Computed values

| formula | symmetry | case | expt. | method | remark | result |
|---|---|---|---|---|---|---|
| beta-TaON | P21/c | - | smallest direct gap 2.67 eV (powder, optical) | HSE06 | - | calculated minimum direct energy gap 3.38 eV |
| MgAl2SiC3 | Pmn21 | - | - | DD-r2SCANH | - | DD-r2SCANH minimum direct gap minus fundamental gap 0.08 eV |
| CsHf4N5 | P63/mmc | - | - | HSE06 | - | calculated bandgap 0.0 eV |
| GdSI | Pmmn | (001) surface | - | r2SCAN+rVV10 | - | E_vac − E_VBM 7.0 eV |
| BiHf7Si7BO32 | P-42m | (100) surface | - | r2SCAN+rVV10 | may be polar | surface energy per unit area 1.4 J/m2 |
| Sr3VO4(AsO4) | R3 | - | - | r2SCAN | - | optical dielectric constant 3.37; lowest optical phonon frequency ω_opt(Γ) 27 1/cm; frequency of the highest optical mode at the Γ point (LO–TO splitting included) 960 1/cm |
| RbMg6(BF4)F12 | C2/m | - | - | PBEsol | - | mean atomic volume 14 Å^3/atom |
| HfSiTe (hafnium silicon telluride) | P4/nmm | - | volume 21.84 Å³/atom (diffraction) | vdW-DF-cx | - | mean atomic volume 21 Å^3/atom |
| Nb2O5 | Pmmn | - | Nb2O5 (orthorhombic, Pbam): band gap 3.5 eV | r2SCAN | - | calculated minimum direct energy gap 3.42 eV |
| NiAs-type platinum monobismuthide | - | - | - | r2SCAN+rVV10 | - | G 33 GPa; elastic modulus 92 GPa |
| SrHfN2 | Pna21 | - | - | DD-RSH-CAM with spin-orbit coupling | - | calculated DD-RSH-CAM direct–fundamental gap difference Eg,dir − Eg 0.00 eV |
| Gd(CN2)F | Pnma | - | - | r2SCAN | - | B0 58 GPa |
| TiMo2 | P-3m1 | - | - | r2SCAN | - | G 53 GPa; elastic modulus 146 GPa |
| sillimanite (Al2SiO5) | - | (010) surface | - | r2SCAN | - | E_vac − E_VBM 8.2 eV |
| Ba2AlNbO6 | P63mc | interstitial F | - | the study of a defect (r2SCAN, against HSE06's band edges) | - | defect formation energy at mid-gap under the most favorable growth conditions 3.56 eV; fluorine interstitial defect formation energy relative to the pure element, with the Fermi level at midgap -0.36 eV |
| WB4 (tungsten tetraboride) | P63/mmc | - | - | r2SCAN | - | ΔEf -0.2 eV/atom |
| LiAlGe2N4 | I-42m | - | - | r2SCAN | - | mean atomic volume 11 Å^3/atom |
| HfAl8C7 | R3m | (0001) surface | - | r2SCAN | - | surface energy per unit area 1.3 J/m2 |
| Mg4Si7O18 | Cccm | - | - | NEVPT2 | - | Ni(II) ³T2 crystal-field band energy 0.93 eV; Ni²⁺ ³T_1(F) absorption band energy 1.61 eV; Ni(II) ³T1(P) d–d band energy 3.22 eV |
| Ti2OsPd2 | I4/mmm | - | - | r2SCAN | - | B0 208 GPa |
| Pt3AuS4 | Cmmm | - | - | r2SCAN | - | B0 124 GPa |
| Ag2Hg2SiSe3S2 | Cc | - | - | G₀W₀@r2SCAN (with r2SCAN's spin-orbit coupling added) | - | calculated direct bandgap Eg,dir (G0W0 with SOC) 1.05 eV; calculated minimum direct gap minus fundamental gap from G0W0 with spin-orbit coupling 0.00 eV |
| CuNi2Te2 | Pmm2 | - | - | r2SCAN | - | mean atomic volume 18 Å^3/atom |
| Ti2Sb3Se2S2 | P-1 | (001) surface | - | r2SCAN+D4 | - | work function 5.5 eV |
| Li3Y7Ge2S8 | R3m | - | - | r2SCAN | - | theoretical density 3.80 g/cm3; energy relative to competing phases 74 meV atom⁻¹; E_coh per atom 5.14 eV/atom; density of states at the Fermi level 0.28 per eV per atom |
| BaSrGe | Pnma | - | - | r2SCAN | - | net magnetization 0.0 μB/atom |
| TbBiCu2O2S2 | P4mm | - | - | the study of doping limits (r2SCAN, against HSE06's band edges) | - | EF − EV at the p-type doping limit -0.18 eV; n-type doping limit below the conduction band minimum 0.80 eV |
| TiS3 | P21/m | - | - | r2SCAN+rVV10 | - | ΔEf -1.2 eV/atom |
| Co12Zn3InN3 | P4mm | - | - | r2SCAN | - | mean atomic volume 11 Å^3/atom |
| TiNb7N12 | Pm | - | - | r2SCAN | - | theoretical density 7.26 g/cm3; energy relative to competing phases 60 meV atom⁻¹; E_coh per atom 6.51 eV/atom; density of states at the Fermi level 0.23 per eV per atom |
| Y4Cu33 | P-3m1 | - | - | r2SCAN | - | B0 133 GPa |
| HoNi4In | Cmmm | - | - | r2SCAN | - | ΔEf -0.3 eV/atom |